Calculated properties

HSE06 run on LiBiHf₂O₆ in #123, at the lattice parameters of LiBiTi₂O₆ finished: calculated min. direct gap = 4.111 eV
GGA-PBEsol run on MoSeTe, sheet (remark: doubtful) finished: ionization potential = 4.85 eV
PW91 run on ZrMoTi2Si4 in Pmm2 (remark: doubtful: it includes the strain energy of another functional's geometry) finished: E_form = -0.39 eV/atom
TPSS run on cubic strontium zirconate finished: electron effective mass = 0.50 m₀
TPSS run on HfWO₅ in #107 (remark: doubtful: it includes the strain energy of another functional's geometry) finished: E_form = -2.55 eV/atom
MACE-MPA-0 (machine-learned potential) run on LiNbS3 in R-3c finished: E_form = -0.83 eV/atom
PET-MAD-S 1.6 (machine-learned potential) run on hafnium diselenide, two-dimensional (2D) nanosheet finished: mean 2D Young's modulus = 62.62 N/m
GGA-PBE run on Sr2InTaO6 in Fm-3m finished: E_form = -2.62 eV/atom
revPBE run on MoRe3 in P-6m2 (remark: doubtful: it includes the strain energy of another functional's geometry) finished: energy relative to the Pmm2 phase = -6.35 meV/atom
PET-OMat-S (machine-learned potential) run on antifluorite sodium selenide, biaxial ε∥ = +1%, (110) plane finished: mean atomic volume = 27.2 A^3/atom; vs lab value: unstrained Na2Se (Fm-3m): volume 26.31 Å³/atom (diffraction)
PBE+U run on TlCrTaO6 in Ima2 finished: net spin moment = 0.00 μB per atom
GGA-PBEsol run on Ti₂Nb₃CrN₆ in #156 finished: DOS near EF (about ±0.4 eV) = 0.430 states/eV per atom, spin polarisation in the vicinity of the Fermi level = -0.08 %, largest atomic spin magnetic moment = 2.096 μB